Task: estimate the SCAN+rVV10 result for a (010) slab of monoclinic ordered Ta0.5Nb0.5P [Pc] (9.4 Å film) (remark: doubtful: it includes the strain energy of another functional's geometry).
Answer: specific surface energy 2.63 J/m^2

Q: What does SevenNet-l3i5 (machine-learned potential) give for paramontroseite vanadium dioxide [Pnma]?
A: The cell volume per atom is 11.4 A^3/atom.
Experiment gives it a volume of 11.21 Å³/atom (diffraction).

Task: estimate the PBEsol result for Pd4Cu5 [I4/mmm].
Answer: elastic stiffness c33 205.3 GPa, elastic stiffness c44 88.92 GPa, Poisson's ratio (Voigt–Reuss–Hill average) 0.368, polycrystalline longitudinal sound velocity 4.877 km/s, speed of sound (shear waves, polycrystal) 2.228 km/s and Debye characteristic temperature from elastic data 318.8 K

Task: estimate the r²SCAN result for a (010) slab of orthorhombic manganese tetraboride (MnB4) [Pnnm] (8.0 Å film).
Answer: average DOS within approximately ±0.2 eV of the Fermi level 0.187 states/eV per atom, spin polarization around the Fermi energy -23.47 % and largest on-site spin moment 1.854 Bohr magnetons

Task: estimate the HSE06 result for a (100) slab of triclinic BaI4 [P-1] (23.0 Å film).
Answer: computed smallest valence-to-conduction band gap at the same k-point 2.414 eV

Q: What does LDA give for a (101) slab of tetragonal Cr3Mn4 [I4/mmm] (8.2 Å film)?
A: The average DOS within approximately ±0.2 eV of the Fermi level is 1.371 states/eV per atom.

Q: What does MACE-MPA-0 (machine-learned potential) give for H_i^× in cubic calcium gallate (CaGa2O4) [Fd-3m] (28-atom cell, from the pure elements) (remark: doubtful: the cells may differ in a second way, such as a distortion that only some of them made, so their differences needn't come from the stated change)?
A: The E_form is 0.12 eV.

Q: What does LDA give for Ir substituting for Cu in stannite Cu2ZnGeSe4 [I-42m] (1 in 8) (remark: doubtful: it includes the strain energy of another functional's geometry)?
A: The substitution energy is 2.25 eV.

Q: What does HISS+SOC give for P_As in beta-arsenic tritelluride (1 in 14)?
A: The computed largest energy gap near the Fermi level is 0.523 eV and the computed ε(lowest unoccupied) − ε(highest occupied) is 0.523 eV.
Measurements on undoped As2Te3 (monoclinic, C2/m) find a band gap of 1.0 eV (0 K).

Task: estimate the HSE06 result for a (100) slab of monoclinic VTaC2 [C2/m] (12.9 Å film).
Answer: work function Φ 3.84 eV

Q: What does LDA give for a (10-11) slab of hexagonal vanadium diboride (11.7 Å film) (remark: doubtful: it includes the strain energy of another functional's geometry)?
A: The specific surface energy is 2.66 J/m^2.

Q: What does GFN1-xTB (tight binding) give for rhombohedral Mo3Se3I [R-3]?
A: The average DOS within approximately ±0.4 eV of the Fermi level is 1.063 states/eV per atom.